## MnFePtNi in Pmmm
DFT-PBEsol results
remark: not the ground state
longest distance from Pt to its first shell of neighbours: 2.581 Å

## CaCd2ZnO4 in Pm, shear strain of +3.6% between the [010] and [001] directions
DFT (LDA) results
energy relative to the unstrained cell: 0.997 meV/atom
shear stress: 0.595 GPa

## ordered Ga0.5Al0.5P0.5Sb0.5 in P3m1, lattice fixed to that of GaAlAsSb
DFT-PBEsol results
elastic constant C44: 27.40 GPa

## Cu6FeGeS8 in F-43m, external pressure of 20 GPa
SCAN results
density of states within about 0.4 eV of the Fermi level: 0.375 states/eV per atom
spin polarisation near the Fermi level: 15.28 %

## Hf2NbN3 in P-3m1, +4.5% [0001] uniaxial strain
DFT-PBE results
density of states within about 0.2 eV of the Fermi level: 0.333 states/eV per atom
uniaxial stress, positive in tension: 13.70 GPa

## Li2LaIn in Fm-3m
PET-OMat-S (machine-learned potential) results
formation energy: -0.32 eV per atom

## Pd3Nb2Se8 in Pbam, external pressure of 3 GPa
DFT-PBEsol results
hole mass (harmonic mean over directions): 0.586 m_e

## SrPrCo3O7 in P2_1
PBE+U results
formation energy: -2.15 eV per atom

## ZrZn3 in I4/mmm
DFT-PBEsol results
volume: 15.9 Å³ per atom

## La3Tl in Pm-3m, (001)-plane biaxial strain: +0.5%
PET-MAD-S 1.6 (machine-learned potential) results
volume: 32.7 Å³ per atom
expt.: unstrained La3Tl (Pm-3m): volume 33.75 Å³/atom (diffraction)

## Zr2InC MAX phase, (0001)-plane biaxial strain: +3%
r2SCAN+rVV10 results
computed band gap: 0.00 eV

## ScCr4As2 in P42/mnm
DFT-PBE results
largest spin moment on one atom: 0.000 μB

## LiScCoH5 in P4/nmm
PET-OMat-S (machine-learned potential) results
formation energy: -0.41 eV per atom

## DyFeNi4 in P-6m2
DFT-PBEsol results
volume: 13.1 Å³ per atom

## Fe3AlH in Pm-3m
DFT-PBEsol results
lattice constant a: 3.635 Å
density: 6.761 g/cm³
mean distance to the nearest neighbour: 1.968 Å
shortest distance from Al to its first shell of neighbours: 2.570 Å
longest distance from Al to its first shell of neighbours: 2.570 Å

## fcc Ag
optB88-vdW results
volume: 18.0 Å³ per atom
expt.: volume 17.06 Å³/atom (diffraction)